With GGA-PBEsol, we obtain for the point defect v_{Mg}⁰ (site 4 of 5) in Mg₅ZnO₆ (Cm, monoclinic) (supercell size: 36 atoms, reference: pure elements) an E_f of 8.17 eV. Calculations on N substituting for O (site 2 of 3) in TiGe3O8 (Cmmm) (1 in 16) with GGA-PBEsol yield an a of 6.337 Å, a b-axis lattice constant of 6.364 Å, a lattice parameter c of 5.846 Å, a mean distance between the dopant and its 3 nearest neighbours of 1.941 Å and a relative change in mean atomic volume of 0.825 %. With r²SCAN, we obtain for K₂AuP (Cmcm, orthorhombic) a computed band gap of 1.09 eV. With DFT-LDA, we obtain for Ru₃Ga(0001) surface (P6₃/mmc, hexagonal) (4.4 Å slab) a net spin moment of 0.00 Bohr magnetons per atom. With PET-OMat-S (machine-learned potential), we obtain for Mo3Sn (P63/mmc) a mean atomic volume of 17.2 Å³/atom. Calculations on W₃Ge₂Si₄ (C2/m, monoclinic) with GGA-PBEsol yield an incompressibility of 218 GPa. Calculations on a thin (100)-oriented layer of Ag₃Sn (~7 Å thick, outermost Ag replaced by Cu) with GGA-PBEsol yield a WF of 4.52 eV. Calculations on Ga substituting for B in AlB2-type HfB2 (P6/mmm) (1 in 16) with r²SCAN (remark: doubtful) yield a mean distance between the dopant and its 3 nearest neighbours of 1.987 Å. With DFT-LDA, we obtain for Pb2Sn2S2TeSe (P4/mmm) an a of 4.222 Å, a lattice parameter c of 6.007 Å, a ρ_calc of 7.154 g cm⁻³, an avg. NN distance rNN of 2.985 Å, an average nearest-neighbor distance around Se (CN = 6) of 2.991 Å and an average nearest-neighbor distance around Te (CN = 6) of 2.991 Å. Calculations on zinc-blende MgSe(110) surface (F-43m, cubic) (10.5 Å slab) with HSE06@PBE yield an ionisation energy of 6.85 eV. Calculations on Y4PN3 (Pm-3m) with PET-OMat-S (machine-learned potential) yield a polycrystalline shear modulus in the Voigt-Reuss-Hill approximation of 86.86 GPa, an isotropic Young's modulus in the Voigt–Reuss–Hill (VRH) scheme of 210.5 GPa, a highest Γ-point phonon frequency of the simulation cell of 406.2 cm^-1, a ν_VRH of 0.212, an aggregate compressional wave velocity VP of 6.733 km s⁻¹ and a vt (polycrystal) of 4.071 km s⁻¹. Calculations on the point defect Seᵢ⁰ in kesterite Cu₂ZnGeSe₄ (32-atom supercell) with HSE yield a computed widest band gap in the vicinity of the Fermi level of 0.314 eV and a computed energy gap between occupied and unoccupied states of 0.030 eV. In experiments on undoped Cu2ZnGeSe4 (I-4), the band gap is 1.38 eV (powder, diffuse reflectance). Calculations on MoIr₃(111) surface (Pm-3m, cubic) (6.7 Å slab) with GGA-PBE (remark: doubtful: it includes the strain energy of another functional's geometry) yield a surface energy per unit area of 2.40 J m⁻². Calculations on the (110) surface of CsCl-type SiCo (Pm-3m) (17.7 Å film) with GGA-PBE yield a WF of 4.81 eV. Experimentally, SiCo (P213) has a work function of 4.87 eV (polycrystal). Calculations on MnFeB₈(110) surface (P2/m, monoclinic) (5.0 Å slab) with r²SCAN yield a WF of 5.10 eV. Calculations on HfZrC₂(110) surface (P4/mmm, tetragonal) (4.7 Å slab) with r2SCAN+SOC (remark: doubtful) yield a D(E) averaged from about 0.2 eV below to about 0.2 eV above EF of 0.065 states/eV per atom. Calculations on the point defect Hᵢ⁰ in NaAlSi (P4/nmm, tetragonal) (+0.75% biaxial strain in the (001) plane, 24-atom supercell) with PBEsol+D3(BJ) yield a D(E) averaged from about 0.4 eV below to about 0.4 eV above EF of 0.174 states/eV per atom. Calculations on Be₂CdZnTe₃Se (Cm, monoclinic) with r²SCAN yield a computed direct gap Eg,dir of 2.123 eV. With GGA-PBE, we obtain for a (110) film of ZnO (about 10 Å thick) an E_vac − E_CBM of 4.85 eV. With PET-OMAD-S (machine-learned potential), we obtain for Pd₄Se₄Te₃S (P1, triclinic) a mean atomic volume of 20.8 Å³/atom. With HSE03, we obtain for Cs₂MgSbI (Cc, monoclinic) a computed band gap of 1.76 eV. Calculations on a two-dimensional (2D) nanosheet of MoSe₂ with DFT-LDA yield an E_vac − E_CBM of 3.95 eV. Calculations on the (110) surface of B11 TiAg (P4/nmm) (8.1 Å film) with GGA-PBE yield a WF of 3.95 eV. With GGA-PBE, we obtain for the (100) surface of FeB-type TiSi (Pnma) (16.1 Å film) a D(E) averaged from about 0.2 eV below to about 0.2 eV above EF of 0.492 states/eV per atom.